Task: estimate the DFT-PBE result for the (001) surface of Nb5Sb4 [I4/m] (3.6 Å film).
Answer: work function Φ 4.23 eV

Q: What does DFT-PBEsol give for the (001) surface of MnGe [P213] (9.4 Å film)?
A: The work function Φ is 4.42 eV.

In the lab, HfB2 (P6/mmm) shows a work function of 3.6 eV (298 K).
Q: What does DFT-PBEsol give for AlB2-type hafnium diboride(11-20) surface (6.3 Å film)?
A: The work function Φ is 4.29 eV.

Q: What does DFT-r2SCAN give for a free-standing 2D crystal of ordered Ta0.5Nb0.5WS4?
A: The work function Φ is 6.02 eV.

Task: estimate the rSCAN result for a free-standing 2D crystal of NbMoSe4.
Answer: work function Φ 5.71 eV

Q: What does WC give for RhPtO4(010) surface [No. 65] (6.4 Å film)?
A: The work function Φ is 6.74 eV.

Q: What does DFT-PBE give for HfMoN2(11-20) surface [No. 187] (5.9 Å film)?
A: The work function Φ is 3.94 eV.

Q: What does optB88-vdW give for a (11-20) film of LuLa (about 11 Å thick)?
A: The work function Φ is 2.25 eV.

Q: What does DFT-r2SCAN give for MoCrAl(110) surface [No. 107] (11.0 Å film) (remark: doubtful)?
A: The work function Φ is 4.90 eV.

Q: What does DFT-PBEsol give for a substitutional zinc impurity at the gallium site in a sheet of ordered Ga0.5Al0.5Te (under -0.8% of biaxial strain in its plane, 1 in 9) (remark: doubtful)?
A: The work function Φ is 5.22 eV.

Task: estimate the DFT-PBE result for a (110) slab of cobalt monosilicide (about 10 Å thick, with Ir for the outermost Co).
Answer: work function Φ 4.45 eV

Q: What does DFT-r2SCAN give for ZrLi(100) surface [No. 129] (6.0 Å film)?
A: The work function Φ is 3.06 eV.

Q: What does r2SCAN+D3(BJ)-ATM give for the (11-20) surface of GaAl7 [R-3m] (4.1 Å film)?
A: The work function Φ is 4.25 eV.

Task: estimate the DFT-PBE result for a (110) slab of NiZn (about 8 Å thick, with Pt for the outermost Zn).
Answer: work function Φ 5.39 eV

Task: estimate the DFT-PBEsol result for a (101) slab of CaCo2As2 (about 7 Å thick (on the ordered crystal's own axes), with P for the outermost As).
Answer: work function Φ 4.51 eV

Q: What does DFT-PBEsol give for Mo6C5(110) surface [No. 12] (13.2 Å film)?
A: The work function Φ is 4.04 eV.

Q: What does PBE+D3(BJ) give for a free-standing 2D crystal of niobium disulphide [No. 164] (2 layers)?
A: The work function Φ is 5.37 eV.

As measured, the (10-10) surface of Ru (P63/mmc) has a work function of 4.6 eV (single crystal, (10-10) face, recommended from several methods).
Task: estimate the DFT-PBEsol result for hcp ruthenium metal(10-10) surface [No. 194] (11.6 Å film).
Answer: work function Φ 4.91 eV

Q: What does DFT-PBEsol give for LiCoOSe(11-20) surface [No. 160] (9.4 Å film)?
A: The work function Φ is 4.59 eV.

Q: What does DFT (LDA) give for a (001) slab of tricobalt tetraselenide (about 11 Å thick, with Te for the outermost Se)?
A: The work function Φ is 4.84 eV.

Experiment gives NaFeAs (P4/nmm) a work function of 2.45 eV (on the (001) face, by laser photoemission, on a cleaved crystal).
Q: What does DFT-r2SCAN give for sodium iron arsenide(100) surface [No. 129] (9.7 Å film) (remark: doubtful)?
A: The work function Φ is 3.33 eV.

Measurements on PtSi (Pnma) find a work function of 4.97 eV.
Task: estimate the DFT-PBE result for MnP-type platinum silicide(010) surface (5.5 Å film).
Answer: work function Φ 4.81 eV

Task: estimate the DFT-r2SCAN result for K2NiF4-type Sr2CrO4(001) surface (12.5 Å film).
Answer: work function Φ 2.97 eV

Task: estimate the optB88-vdW result for the (001) surface of FeRu [Fd-3m] (3.7 Å film) (remark: not the ground state).
Answer: work function Φ 4.43 eV